DFT results

[PBE+D3(BJ)] rhombohedral Bi2S3 (space group R-3m): mass per unit volume = 6.708 g/cc, average nearest-neighbor distance = 2.778 angstrom, lattice parameter a = 4.013 angstrom, c-axis lattice parameter = 27.39 angstrom, average distance from the S site to its first coordination shell = 2.848 angstrom [experimental value: Bi2S3 (bismuthinite, Pnma): density = 6.78 g/cm³ (natural mineral)]
[PBEsol] tetragonal Li2MnF6 (space group P-421m): mass per unit volume = 3.001 g/cc, average nearest-neighbor distance = 1.810 angstrom, lattice parameter a = 4.494 angstrom, c-axis lattice parameter = 10.02 angstrom
[PBE] tetragonal BaIn4Ge3 (space group P4/mmm): mass per unit volume = 6.071 g/cc, average nearest-neighbor distance = 2.969 angstrom, lattice parameter a = 4.708 angstrom, c-axis lattice parameter = 10.05 angstrom, average distance from the Ge site to its first coordination shell = 2.925 angstrom
[PBE] cubic Mn3SnC (space group Pm-3m): mass per unit volume = 8.343 g/cc, average nearest-neighbor distance = 2.106 angstrom, lattice parameter a = 3.889 angstrom, mean distance between the tin site and the 12 closest atoms = 2.750 angstrom [experimental value: a = 3.997 Å (cubic antiperovskite, 300 K, powder XRD)]